orthorhombic tungsten oxide W2O5 (Cmcm) by r²SCAN+U => average volume per atom 17 Å³ per atom
tetragonal LiCdZnInTe4 (I-4) by DFT-HSE06 => calculated bandgap 2.0 eV
triclinic Hf6O12(O2) (P-1) by r²SCAN+rVV10 => average volume per atom 12 Å³ per atom
VPd6Sb (Fm-3m) by DFT-r2SCAN => average volume per atom 15 Å³ per atom
trigonal scandium tungsten rhenium carbide ScWRe2C3 (P3m1), (01-11) surface by DFT-r2SCAN => γ_surf 2.7 J m-2
trigonal Sc2O2Se (P-3m1) by r²SCAN+rVV10 => modulus of elasticity in shear 79 GPa, Young's modulus E 199 GPa
orthorhombic potassium lithium barium hydride KLi4Ba3H11 (P212121) by DFT-r2SCAN => calculated bandgap 1.8 eV
FePaO4 (I41/amd) by DFT-HSE06 => calculated minimum direct band gap 3.80 eV
trigonal tin silicide Sn4Si (P-3) by DFT-r2SCAN => average volume per atom 32 Å³ per atom
CaFeN2 (I-42d) by DFT-r2SCAN => average volume per atom 12 Å³ per atom
orthorhombic bismuth aluminum ruthenium telluride BiAlRuTe5 (Pmn21) by r²SCAN+rVV10 => average volume per atom 31 Å³ per atom
orthorhombic copper manganese hafnium sulfide Cu2MnHfS4 (Pmn21) by r²SCAN+rVV10 => magnetic moment 0.0 μ_B/atom
SrSi2 (P63mc) by the RPA on formation and cohesion (on r²SCAN's orbitals) => formation energy in the random phase approximation -0.24 eV per atom, RPA atomization energy per atom 3.73 eV per atom [experimental value: SrSi2 (I41/amd): formation enthalpy = -120.9 kJ/mol (298 K, Knudsen effusion mass spectrometry and weight loss)]
orthorhombic Fe-Mn-Sn compound Fe2MnSn (Cmcm) by DFT-r2SCAN => ΔE_f 0.0 eV per atom
LiOH·H2O (C2/m), (11-1) surface by r²SCAN+rVV10 => γ_surf 0.4 J m-2
triclinic Mn2GeSe5 (P-1) by r²SCAN+rVV10 => density 5.37 g/cm^3, energy above the convex hull of competing phases 61 meV atom⁻¹, atomisation energy per atom 3.60 eV per atom, N(E_F) 0.37 per eV per atom